Calculated properties

CdSnO<sub>2</sub> (P4mm), constrained to the MgSnO<sub>2</sub> lattice | PBE+D3(BJ) | theoretical E<sub>g</sub>^dir 0.937 eV
MgCd<sub>2</sub>HgSe<sub>4</sub> (Pmm2), ε_[010] = -3%, uniaxial | GLLB-SC | theoretical E<sub>g</sub>^dir 1.268 eV
In<sub>5</sub>AlN<sub>6</sub> (R3), -3.6% biaxial strain in (0001), no Poisson relaxation | PBE | theoretical E<sub>g</sub>^dir 0.313 eV
CsRbHfF6 (P3m1), +2% uniaxial strain along [11-20] | HSE06@PBE | theoretical E<sub>g</sub>^dir 9.173 eV
Tl<sub>2</sub>CdGeTe<sub>4</sub> (I-42m) | WC | theoretical E<sub>g</sub>^dir 0.387 eV
cristobalite silicon dioxide (P4<sub>1</sub>2<sub>1</sub>2) | PBE0 | theoretical E<sub>g</sub>^dir 8.118 eV [lab value: SiO2 (P42/mnm): optical gap = 8.75 eV (single crystal, 290 K, optical absorption threshold)]
ZnAl2SnO6 (P-3m1) | B3LYP | theoretical E<sub>g</sub>^dir 0.483 eV
TlScS<sub>2</sub> (P6<sub>3</sub>/mmc) | HSE06 | theoretical E<sub>g</sub>^dir 2.558 eV
Ge<sub>4</sub>SSe<sub>2</sub>Te (Pm), ε_[010] = -2.25%, uniaxial | B3PW91 | theoretical E<sub>g</sub>^dir 1.747 eV
GeSiO<sub>4</sub> (Pnc2) | SCAN | theoretical E<sub>g</sub>^dir 4.079 eV
InAl<sub>2</sub>Sb<sub>3</sub> (P3m1), pressure: 4.5 GPa | HSE06@PBE | theoretical E<sub>g</sub>^dir 1.640 eV
BaSrPb<sub>2</sub>O<sub>6</sub> (Imm2) | WC | theoretical E<sub>g</sub>^dir 0.388 eV
Se (P3121), +1.5% biaxial strain in the (0001) plane | r2SCAN+D3(BJ) | theoretical E<sub>g</sub>^dir 1.395 eV [lab value: unstrained Se (P3221): smallest direct gap = 1.95 eV (at an unstated temperature)]
HfGeSi<sub>2</sub>N<sub>4</sub>O<sub>2</sub> (P1) | HSE06 | theoretical E<sub>g</sub>^dir 4.951 eV
CdZn<sub>3</sub>Te<sub>4</sub> (P3m1) | PBE | theoretical E<sub>g</sub>^dir 0.755 eV
BaPbZr<sub>2</sub>O<sub>6</sub> (Pmm2) | vdW-DF | theoretical E<sub>g</sub>^dir 3.413 eV
Y<sub>3</sub>In<sub>2</sub>AlN<sub>6</sub> (P4mm) | HSE03 | theoretical E<sub>g</sub>^dir 1.217 eV
STO (Amm2) | GW (G0W0 from PBEsol) | theoretical E<sub>g</sub>^dir 4.112 eV [lab value: SrTiO3 (perovskite, Pm-3m): smallest direct gap = 3.75 eV (ellipsometry)]
AgCuO (Cmme), ε_[001] = +1%, uniaxial | PBE | theoretical E<sub>g</sub>^dir 0.331 eV
Ba<sub>3</sub>GeO<sub>4</sub> (Pm-3m) | HSE06@PBE (remark: doubtful: differences from other cells or methods may come from unequal k-meshes, smearings or other settings) | theoretical E<sub>g</sub>^dir 2.318 eV
GaAl<sub>3</sub>B<sub>2</sub>N<sub>6</sub> (P3m1) | GW (G0W0 from PBE) | theoretical E<sub>g</sub>^dir 5.033 eV
MgCdZn<sub>2</sub>O<sub>4</sub> (P3m1) | PBEsol | theoretical E<sub>g</sub>^dir 0.555 eV
hexagonal gallium(III) phosphide | GW (G0W0 from PBE) | theoretical E<sub>g</sub>^dir 2.046 eV [lab value: GaP (P63mc): band gap = 2.19 eV (nanostructure, film, 10 K, photoluminescence excitation)]
InGaP<sub>2</sub> (P3m1) | PBE | theoretical E<sub>g</sub>^dir 0.495 eV [lab value: Ga0.5In0.5P (alloy, F-43m): band gap = 1.9 eV (298 K, direct, disordered, lattice-matched to GaAs, spectroscopic ellipsometry)]
InAlS<sub>3</sub> (R3c), +2% biaxial strain in (0001), no Poisson relaxation | PBE0@PBE | theoretical E<sub>g</sub>^dir 3.114 eV
ZrSnS<sub>2</sub>Se<sub>2</sub> (Cm) | r2SCAN+D3(BJ) (remark: doubtful: the gap is so narrow that the bands may be crossed or inverted) | theoretical E<sub>g</sub>^dir 0.575 eV
B<sub>3</sub>Al<sub>2</sub>Sb<sub>5</sub> (Imm2) | r2SCAN+rVV10 | theoretical E<sub>g</sub>^dir 0.226 eV
La<sub>2</sub>Hf<sub>2</sub>O<sub>5</sub>Se<sub>2</sub> (I4/mmm), pressure: 4 GPa | PBE0 | theoretical E<sub>g</sub>^dir 3.374 eV
Sc3InN4 (Cmmm), +2.4% biaxial strain in the (001) plane | GW (G0W0 from PBEsol) | theoretical E<sub>g</sub>^dir 1.682 eV
LiNbSe<sub>3</sub> (R3c) | WC | theoretical E<sub>g</sub>^dir 0.506 eV
zinc-blende ZnSe (F-43m), +3.6% biaxial strain in the (001) plane, other dimensions held | GW (G0W0 from PBEsol) | theoretical E<sub>g</sub>^dir 1.863 eV [lab value: unstrained ZnSe (F-43m): band gap = 2.8 eV (bulk)]
In<sub>3</sub>GaSe<sub>3</sub>S (P3m1), under biaxial strain of -2% in the (0001) plane | LDA | theoretical E<sub>g</sub>^dir 0.714 eV